Simulation summary

Formula  Space group  Case  experimental value  Method  Remark  Result
Ta3AlC2  P63/mmc  nitrogen dopant on a carbon site, 1 in 16  -  PBE  -  substitution energy E_sub -0.32 eV
bcc niobium metal  -  (110) face, 14.0 Å film  work function 4.63 eV ((110) face)  PBE  -  vacuum work function 4.51 eV
WMo3S3Se5  P3m1  As substituting for Se (site 3 of 5), 20% As  -  HSE06  -  computed largest energy gap near the Fermi level 0.604 eV; computed HOMO-LUMO gap 0.000 eV
tantalum monocarbide  -  (110) surface slab, about 8 Å thick  -  rSCAN  -  vacuum work function 4.27 eV
Ti3W2Si3  P63/mcm  -  -  r2SCAN  -  formation energy from the elements -0.59 eV atom⁻¹
Sn2Si4C5Ge  P3m1  neutral carbon-site vacancy (site 2 of 5), 36-atom cell, from the pure elements  -  PBE  -  E_form 3.01 eV
LaYPd5Zn5  P3m1  neutral palladium-site vacancy (next to 6 Pd and 2 Zn), 36-atom cell, from the pure elements  -  r2SCAN+SOC  doubtful: it includes the strain energy of another functional's geometry  E_form 1.56 eV
zirconium carbosulfide MAX phase  -  phosphorus dopant on a carbon site, 1 in 8  -  r2SCAN  -  lattice parameter a 3.468 Å; cell length c 12.22 Å; avg. dopant–NN distance (6 neighbors) 2.493 Å; change in average atomic volume 2.516 %
Pd3P  Pnma  (010) surface, 7.4 Å film  -  PBEsol  -  density of states within about 0.2 eV of the Fermi energy 0.368 states/eV per atom
CoNiAl2  Pmma  neutral Al-on-Ni antisite, 32-atom cell  -  r2SCAN  -  density of states within about 0.4 eV of the Fermi energy 0.454 states/eV per atom
ordered Ba0.5Sr0.5TaO3  P4/mmm  -  -  r2SCAN  -  lattice parameter a 4.058 Å; cell length c 8.136 Å
1T-titanium diselenide  -  -  -  MACE-MPA-0 (machine-learned potential)  doubtful: it includes the strain energy of another functional's geometry  formation energy from the elements -1.11 eV atom⁻¹